Calculated properties

orthorhombic niobium chromium silicide (Nb2CrSi6) (C222) by PET-OMat-S (machine-learned potential) (remark: without LO-TO splitting) => highest zone-center phonon 434 cm-1
cubic zinc selenide (ZnSe) (F-43m), in the unit cell of ZnS by PBE (remark: without LO-TO splitting) => highest zone-center phonon 252 cm-1 [experiment: unstrained ZnSe (zincblende, F-43m): highest zone-centre phonon 207 cm⁻¹ (Raman scattering)]
tetragonal Ge4C (I-4m2) by PET-MAD-S 1.6 (machine-learned potential) (remark: without LO-TO splitting) => highest zone-center phonon 574 cm-1
rhombohedral indium gallium zinc oxide (InGaZnO4) (R3m), biaxial ε∥ = -2.4%, (0001) plane by SevenNet-l3i5 (machine-learned potential) (remark: without LO-TO splitting) => highest zone-center phonon 604 cm-1
TlInS2-III (P63/mmc), +2% biaxial strain in the (11-20) plane by PBEsol (remark: without LO-TO splitting) => highest zone-center phonon 277 cm-1
GeO, sheet by PBEsol (remark: without LO-TO splitting) => highest zone-center phonon 573 cm-1
diamond (C), biaxial ε∥ = +2%, (001) plane by PBE+D3(BJ) (remark: without LO-TO splitting) => highest zone-center phonon 1273 cm-1 [experiment: unstrained C (diamond, Fd-3m): highest zone-centre phonon 1332 cm⁻¹ (single crystal, T2g, Raman)]
rhombohedral Ba2PCl (R-3m) by PBE (remark: without LO-TO splitting) => highest zone-center phonon 223 cm-1
orthorhombic Na2GeO2 (P212121) by PBEsol (remark: without LO-TO splitting) => highest zone-center phonon 672 cm-1
rhombohedral bismuth arsenide (BiAs) (R3m), in the unit cell of BiSb by PBE (remark: without LO-TO splitting) => highest zone-center phonon 146 cm-1
monoclinic hafnium tin nitride (HfSn2N4) (Pm) by PET-OMat-S (machine-learned potential) (remark: without LO-TO splitting) => highest zone-center phonon 795 cm-1
cubic ZnTiIr2 intermetallic (Fm-3m), biaxial ε∥ = -0.8%, (111) plane by PBE (remark: without LO-TO splitting) => highest zone-center phonon 246 cm-1
rhombohedral zirconium tin sulfide (ZrSn3S8) (R-3m) by MACE-MPA-0 (machine-learned potential) (remark: without LO-TO splitting) => highest zone-center phonon 319 cm-1
orthorhombic Ag5CdPb2 intermetallic (Pmm2) by PET-OMAD-S (machine-learned potential) (remark: without LO-TO splitting) => highest zone-center phonon 152 cm-1
hexagonal MoWS2Te2 (P-6m2), shear strain of +2.25% between the [11-20] and [0001] directions by MACE-MPA-0+D3(BJ) (machine-learned potential) (remark: without LO-TO splitting) => highest zone-center phonon 404 cm-1
rhombohedral MgAl intermetallic (R-3m), uniaxial strain ε = -1% along [1-100] by PBEsol (remark: without LO-TO splitting) => highest zone-center phonon 306 cm-1